Simulation summary

Task: estimate the HSE06 hybrid DFT result for a tetragonal Ag₂In(101) slab [I4₁/amd, no. 141] (8.2 Å film).
Answer: computed VBM–CBM gap 0.00 eV

Task: estimate the HSE06 hybrid DFT result for a thin film exposing the (110) face of MoRu₂Al (about 8 Å thick, with Pt for the outermost Ru).
Answer: computed VBM–CBM gap 0.00 eV

Task: estimate the DFT (PBEsol) result for the (100) surface of YPtZnAl2 [I4mm] (12.2 Å film).
Answer: computed VBM–CBM gap 0.00 eV

When bulk In3PAs2 (alloy, F-43m) is measured, the band gap is 0.7 eV (0 K, transmission edge and photoluminescence).
Task: estimate the HSE06 hybrid DFT result for the (100) surface of In3PAs2 [I-4m2] (8.5 Å film).
Answer: computed VBM–CBM gap 1.62 eV

Task: estimate the HSE06 hybrid DFT result for a triclinic Ag₃Br₂Cl₂(100) slab [P-1, no. 2] (7.8 Å film).
Answer: computed VBM–CBM gap 0.41 eV

Q: What does HSE06 hybrid DFT give for an orthorhombic Pt₅Zn₂Al(100) slab [Pbam, no. 55] (5.4 Å film)?
A: The computed VBM–CBM gap is 0.00 eV.

Task: estimate the HSE12s result for tetragonal Pd₄AuZn₅ [P4/mmm, no. 123].
Answer: computed VBM–CBM gap 0.00 eV

Q: What does r2SCAN meta-GGA give for a monoclinic La₄GaSb(100) slab [C2/c, no. 15] (4.1 Å film)?
A: The computed VBM–CBM gap is 0.00 eV.